1. CdCl (Immm): r2SCAN+rVV10 calculated band gap 2.2 eV
2. demicheleite-(I) (BiSI) (Pnma, #62): r2SCAN+D4 electron DOS mass 1.26 m₀, closest approach in energy of the next band to the lowest conduction band in the vicinity of the CBM 0.00 eV, minimum directional electron effective mass 0.25 m₀, largest principal value of the conduction-band effective mass tensor 1.63 m₀, interband spacing to the next-higher band at the electron band edge 0.10 eV, DOS effective mass md* for holes 4.65 m₀
3. BaSbO3 (Pm-3m): DFT-r2SCAN photon-energy span of the optically clear window above the lowest-lying plasmon mode 1.97 eV, spectral width of the hyperbolic region 0.00 eV, chroma C* 54, perceptual lightness L* 23, a* (redness/greenness) 53, CIELAB yellow-blue coordinate b* -8
4. marcasite-type RuP2 (Pnnm, #58): r2SCAN, Reuss's bound at 300 K bulk modulus (Reuss bound) at 300 K calculated with r²SCAN 192 GPa
5. Ga1 Zn3 (P63/mmc, #194): DFT-PBEsol calculated band gap 0.0 eV
6. Cu1 Se1 (P-6m2, #187): DFT-r2SCAN atomic volume 20 Å³/atom [lab value: Cu1 Se1 (P63/mmc): volume 19.31 Å³/atom (diffraction)]
7. Al1 Li4 Zn1 (P3m1, #156): DFT-r2SCAN crystal density 2.09 g/cm^3, decomposition energy ΔEd (compound minus competing phases) 6 meV/atom, cohesive energy per atom 2.05 eV per atom, total DOS at the Fermi energy 0.31 per eV per atom
8. Se2 W1 (P-6m2, #187): r2SCAN+D4 atomic volume 23 Å³/atom [lab value: Se2 W1 (P63/mmc): volume 20.15 Å³/atom (diffraction)]